DFT (PBEsol) gives orthorhombic LiPr2Ir2 in Immm a volume of 21.0 Å3/atom.

r2SCAN+rVV10 predicts that monoclinic Cs8Hf4Se11 in C2 (nonmagnetic calculation) has a volume of 37.2 Å3/atom.

r2SCAN+rVV10 predicts that monoclinic PtHf6Mo11O48 in Cm has a volume of 14.9 Å3/atom.

Measurements on K2Dy4Cu4S9 (C2/m) find a volume of 21.20 Å³/atom (diffraction). r2SCAN+rVV10 gives monoclinic K2Dy4Cu4S9 in C2/m a volume of 20.8 Å3/atom.

r2SCAN meta-GGA gives tetragonal Mg2Ag5Ga3 in P4/mmm a volume of 17.4 Å3/atom.

Experiment gives La (P63/mmc) a volume of 37.42 Å³/atom (diffraction). r2SCAN+rVV10 predicts that dhcp lanthanum (nonmagnetic calculation) has a volume of 36.0 Å3/atom.

r2SCAN+rVV10 gives monoclinic MnIn31Sn16Se16 in P2 a volume of 32.3 Å3/atom.

r2SCAN+U predicts that tetragonal Cr8Hf7WF48 in I4/mmm has a volume of 17.2 Å3/atom.